CaFe2O4-type strontium scandate; HSE; average volume per atom 12.4 Å³/atom
Cd2La2CuAgP4 in Cm; r²SCAN+rVV10; theoretical smallest valence-to-conduction band gap at the same k-point 0.568 eV
La2SrSnO6 in R-3; GGA-PBEsol; average volume per atom 15.5 Å³/atom
In3Al3P2Sb4 in P3m1, at 1.5 GPa; r²SCAN; relative volume variation -2.516 %
theta-manganese mononitride in I4/mmm, +3% uniaxial strain along [110]; AM05; density of electronic states g(E) within roughly 0.4 eV on either side of the Fermi level 0.443 states/eV per atom; largest on-site spin moment 3.176 μB; vs experimental value: unstrained MnN (theta-MnN, tetragonally distorted NaCl type, I4/mmm): ordered moment = 3.3 μB (for Mn, 300 K, neutron powder diffraction)
Mo2Co in I4/mcm; PET-OMat-S (machine-learned potential); B_0 243 GPa
Ga3Al2Bi4Sb in P1; HSE; E_f -0.08 eV/atom
hcp Au in P63/mmc, started as hcp; r²SCAN; average volume per atom 17.6 Å³/atom; vs experimental value: volume = 17.77 Å³/atom (diffraction)
CaSr3S4 in P4/mmm; GGA-PBEsol (remark: doubtful); electron band mass 0.41 m_0
Pt2CoNiCu2Al4 in Cm; r²SCAN+rVV10; E_f -0.45 eV/atom
TiHfZr2 in Cmmm; HSE; theoretical E_gap 0.00 eV
two-layer pseudowollastonite (CaSiO3) in C2/c, -1.2% uniaxial strain along [001]; r²SCAN; maximum first-shell Ca–neighbour separation r_max 2.659 Å; mean lateral strain ε_lat 0.459 %
TiMoSi in Fmmm; optB88-vdW; density of electronic states g(E) within roughly 0.2 eV on either side of the Fermi level 0.864 states/eV per atom
Sr4BaZn in P4/mmm; MACE-MPA-0 (machine-learned potential); highest Γ-point phonon frequency of the simulation cell 107.4 cm-1
Ti2PtNiGe2 in R3m, +2% uniaxial strain along [0001]; r²SCAN (remark: doubtful); static k value 25.5
Y2H2O2SeS in Pm; GGA-PBEsol (remark: doubtful); hole effective mass m_h* harmonically averaged over directions 0.896 m_0